{"compound": "monoclinic TlGeTe3", "space_group": "#11", "system": "at 2 GPa", "method": "DFT (r2SCAN)", "remark": "doubtful: the cells may differ in a second way, such as a distortion that only some of them made, so their differences needn't come from the stated change", "density [g/cm^3]": 7.438, "mean distance to the closest neighbouring atom [Å]": 2.986, "min. Te–1NN distance [Å]": 2.847, "longest Te bond length in the first coordination shell [Å]": 3.608, "dilatation ΔV/V [%]": -7.382}
{"compound": "tetragonal CoNi2Hg", "space_group": "#123", "system": "on the lattice of CoNi2Zn", "method": "DFT-PBEsol", "magnetic moment per atom [Bohr magnetons per atom]": 0.61}
{"compound": "monoclinic ordered In0.5Ga0.5Sb0.5As0.5", "space_group": "#8", "system": "at 1 GPa", "method": "DFT (r2SCAN)", "volume [Å^3/atom]": 28.2}
{"compound": "rhombohedral Al7P2As3Bi2", "space_group": "#160", "method": "PET-OMat-S (machine-learned potential)", "remark": "without LO-TO splitting", "highest optical phonon frequency at Γ [1/cm]": 418}
{"compound": "tetragonal Sc3CoPt2", "space_group": "#123", "method": "MACE-MPA-0 (machine-learned potential)", "remark": "without LO-TO splitting", "highest optical phonon frequency at Γ [1/cm]": 266}
{"compound": "MnCo2Pb", "space_group": "Fm-3m", "system": "on the lattice of MnCo2Sn", "method": "DFT-PBEsol", "density of states within about 0.2 eV of the Fermi energy [states/eV per atom]": 0.335, "average v_F [10⁵ m/s]": 5.514, "spin polarization P close to the Fermi level [%]": 73.10, "maximum spin magnetic moment on a single atom [μ_B]": 3.052}
{"compound": "monoclinic S", "space_group": "#15", "system": "+3% shear strain between [010] and [001]", "method": "HSE06+D3", "calculated E_g [eV]": 2.93, "experimental value": "unstrained S (native sulfur, Fddd): band gap 2.6 eV (approximate)"}
{"compound": "orthorhombic Ca2MgRu2", "space_group": "#71", "method": "DFT (LDA)", "remark": "doubtful: it includes the strain energy of another functional's geometry", "E_form [eV atom⁻¹]": 0.04}
{"compound": "rhombohedral Ba2BiTaO6", "system": "at 9 GPa", "method": "DFT (r2SCAN)", "calculated lowest direct bandgap [eV]": 2.731, "experimental value": "Ba2BiTaO6 (R-3): band gap 3.2 eV (film, 40 nm, optical absorption)"}
{"compound": "acetic acid (C2H4O2)", "space_group": "#33", "method": "HSE06+D3(BJ)", "calculated lowest direct bandgap [eV]": 7.212}
{"compound": "ilmenite-type MgGeO3", "system": "+1% uniaxial strain along [0001]", "method": "DD-r²SCANH", "calculated E_g [eV]": 7.51, "experimental value": "unstrained MgGeO3 (Pbca): optical gap 5.68 eV (polycrystal, 295 K, diffuse reflectance)"}
{"compound": "Y2Zn2Cu", "space_group": "C2/m", "method": "DFT-PBEsol", "bulk elastic modulus [GPa]": 75}